* (110)-oriented chalcopyrite CdGeAs2 surface, 6.4 Å thick: GGA-PBE CBM depth below vacuum 4.6 eV
* NaBaBi (space group P-62m), (10-10) surface, 22.3 Å film: PBE+D3(BJ) CBM depth below vacuum 2.3 eV
* (010)-oriented ZnTiO3 surface (space group Pna2_1, no. 33), 5.1 Å thick: HSE CBM depth below vacuum 3.0 eV
* (001)-oriented ordered Ge0.5Si0.5O2 surface (space group P2_1/c, no. 14), 9.4 Å thick: HSE06@PBE CBM depth below vacuum 4.1 eV
* In5GaN6 (space group P31m), (10-10) surface, 15.6 Å film: GGA-PBEsol CBM depth below vacuum 5.0 eV
* (001)-oriented ordered InP0.5As0.5 surface (space group P2_13, no. 198), 7.4 Å thick: r²SCAN (remark: doubtful: the cells may differ in a second way, such as a distortion that only some of them made, so their differences needn't come from the stated change) CBM depth below vacuum 3.9 eV
* BN, sheet: HSE CBM depth below vacuum 1.0 eV
* (110)-oriented NaCl-type LaSb surface, 4.6 Å thick: GGA-PBEsol CBM depth below vacuum 3.2 eV
* BTaO4 (space group I41/amd), (110) surface, 4.4 Å film: GGA-PBEsol CBM depth below vacuum 5.0 eV
* 6R-PbI2, nanosheet, N = 4 layers: HSE CBM depth below vacuum 3.6 eV
* (001)-oriented orthorhombic CaCl2 surface (space group Pnnm, no. 58), 8.2 Å thick: rSCAN CBM depth below vacuum 1.7 eV
* ordered Bi2Se0.5Te2.5 (space group P2/m, no. 10), nanosheet, N = 2 layers: PBE+D3 CBM depth below vacuum 4.4 eV
* (11-20)-oriented ordered AlP0.5As0.5 surface (space group R3m, no. 160), 9.9 Å thick: HSE CBM depth below vacuum 4.4 eV
* GaTeCl (space group Pnnm, no. 58), nanosheet, N = 2 layers: SCAN CBM depth below vacuum 4.3 eV
* sinoite (Si2N2O), (110) facet, 18.8 Å thick: PBE+D4 CBM depth below vacuum 2.9 eV
* (11-20)-oriented CaGaGeH surface (space group P3m1, no. 156), 6.2 Å thick: DFT-LDA CBM depth below vacuum 3.8 eV
* (11-20)-oriented ordered Mg0.5Zn0.5O surface (space group R3m, no. 160), 8.1 Å thick: PBE0@PBE CBM depth below vacuum 3.0 eV
* Sn2NBr, nanosheet: SCAN CBM depth below vacuum 4.8 eV
* (100)-oriented HgZn2S2Se surface (space group Imm2, no. 44), 5.9 Å thick: PBE+D4 CBM depth below vacuum 4.0 eV
* ordered WTe1.5S0.5 (space group Cm, no. 8), nanosheet, 1 layer thick: HSE06@PBE CBM depth below vacuum 3.3 eV
* Hf3TiS8 (space group P-3m1), sheet, 2 layers: GGA-PBE CBM depth below vacuum 5.7 eV
* orthorhombic GeS, nanosheet, 1 layer thick: DFT-LDA CBM depth below vacuum 3.5 eV [expt.: GeS (Pnma): electron affinity = 4.11 eV (photoemission ionisation energy minus band gap)]
* matlockite-type CaHBr, nanosheet, 1 layer thick: r2SCAN+D4 CBM depth below vacuum 2.4 eV
* (110)-oriented KInS2 surface (space group I-42d, no. 122), 10.1 Å thick: GGA-PBE CBM depth below vacuum 3.1 eV